## MgOSc$_{2}$Ti (space group No. 123)
mBEEF results
volume per atom: 16.9 Å³/atom

## C$_{10}$H$_{4}$Cl$_{2}$N$_{4}$Se$_{4}$ (space group No. 14)
PET-OMat-S+D3(BJ) (machine-learned potential) results
remark: doubtful: it relaxed to a cell whose proportions differ from the given one's by over 8%
volume per atom: 14.3 Å³/atom

## OSr (space group No. 194), -1% isotropic strain within the (11-20) plane
rigid-ion Morse (force field) results
volume per atom: 17.0 Å³/atom
experiment: unstrained OSr (Fm-3m): volume = 17.18 Å³/atom (diffraction)

## HfZr2S5Te (space group P1), +2% biaxial strain in the (001) plane
rev-vdW-DF2 results
volume per atom: 24.8 Å³/atom